zirconium germanate, (001)-oriented film, around 11 angstroms thick, outermost oxygen swapped out for sulfur
functional: PBE
electron affinity: 4.9 eV

CdSb₄(010) [P2₁/c, monoclinic], 12.1 Å thick
functional: PBE
electron affinity: 4.3 eV

Ga₂In₃As₃Sb₂(112̄0) [R3m, rhombohedral], 6.6 Å thick
functional: PBE
electron affinity: 4.4 eV

InAlO₃(112̄0) [R3c, rhombohedral], 7.8 Å thick
functional: PBE
electron affinity: 4.8 eV

ZrHfSr₂O₆(100) [I4/m, tetragonal], 5.8 Å thick
functional: PBE
electron affinity: 1.7 eV

germanium telluride, (112̄0)-oriented film, slab thickness of about 13 Å
functional: PBE
electron affinity: 4.1 eV

In2AlSb3 [I-4m2], (100) surface, 9.2 Å film
functional: PBEsol+D3(BJ)
electron affinity: 3.8 eV

GaIn₅Te₃Se₃ [Cm, monoclinic], 2D slab, 2-layer
functional: PBE+D3(BJ)
remark: doubtful
electron affinity: 4.3 eV

In₆SbAs₂P₃(101̄0) [P31m, trigonal], 13.0 Å thick
functional: revPBE+D3(BJ)
electron affinity: 3.8 eV

HfSr₂O₄(010) [Pbam, orthorhombic], 15.5 Å thick
functional: PBE0@PBE
electron affinity: 0.9 eV

arsenopyrite iron arsenic sulfide(010), 5.6 Å thick
functional: PBEsol
remark: doubtful
electron affinity: 4.7 eV

AgHF2 [R-3m], (11-20) surface, 3.7 Å film
functional: PBEsol
electron affinity: 3.9 eV

rubidium aluminate(010) [Pna2₁, orthorhombic], 8.0 Å thick
functional: PBE
electron affinity: 1.8 eV

chalcopyrite copper gallium diselenide(110) [I4̄2d, tetragonal], 7.9 Å thick
functional: PBEsol
electron affinity: 4.0 eV
measured: CuGaSe2 (I-42d): electron affinity = 4 eV

WIn₂O₆(001) [P4₂/mnm, tetragonal], 19.3 Å thick
functional: HSE06
electron affinity: 2.9 eV

GeSi2 [Imm2], (010) surface, 11.8 Å film, hydrogen-capped
functional: HSE06@PBE
electron affinity: 3.3 eV

fluorite CdF2 [Fm-3m], (110) surface, 9.4 Å film
functional: PBE
electron affinity: 4.4 eV
measured: CdF2 (fluorite, Fm-3m): electron affinity = 4 eV (single crystal, photoemission yield)

ZnGeBr6 [R3], sheet, 5 layers
functional: LDA
remark: doubtful
electron affinity: 5.9 eV

rock-salt lead telluride(110), 18.6 Å thick
functional: r²SCAN
electron affinity: 3.9 eV
measured: PbTe (Fm-3m): electron affinity = 4.6 eV (photoemission)

rock-salt barium selenide(110), 13.9 Å thick
functional: SCAN
electron affinity: 2.0 eV
measured: BaSe (cubic, Fm-3m): electron affinity = 0.95 eV (298 K)

Al5GaAs6 [P31m], (10-10) surface, 12.1 Å film
functional: r2SCAN+D3(BJ)-ATM
electron affinity: 3.9 eV

monoclinic aluminum niobate(001), 18.7 Å thick
functional: PBE
electron affinity: 3.6 eV

Si₂GeN₄(010) [P2₁/m, monoclinic], 7.4 Å thick
functional: PBE+D3(BJ)
electron affinity: 4.7 eV

Bi₂SSeTe [R3m, rhombohedral], 2D slab, 1-layer-thick film
functional: r2SCAN+D3(BJ)+SOC
remark: doubtful
electron affinity: 5.3 eV

Si3H, sheet
functional: vdW-DF2
electron affinity: 3.9 eV

indium antimonide, (101̄0)-oriented film, around 12 angstroms thick, outermost antimony swapped out for phosphorus
functional: r²SCAN
electron affinity: 4.4 eV

strontium telluride, (110)-oriented film, slab thickness of about 9 Å
functional: r²SCAN
electron affinity: 2.3 eV

tetragonal hafnium oxide(100), 7.1 Å thick
functional: r²SCAN
electron affinity: 1.8 eV
measured: HfO2 (phase not stated): electron affinity = 2.5 eV

TlNaF2 [R-3m], (11-20) surface, 5.2 Å film
functional: LDA
electron affinity: 2.6 eV

TiSiC₂(112̄0) [P3m1, trigonal], 6.5 Å thick
functional: r²SCAN
electron affinity: 3.3 eV

hafnium titanate(010) [Pc, monoclinic], 15.8 Å thick
functional: optB88-vdW
electron affinity: 5.1 eV

AlGaInN₃(001) [P2₁, monoclinic], 9.8 Å thick
functional: PBE
electron affinity: 4.3 eV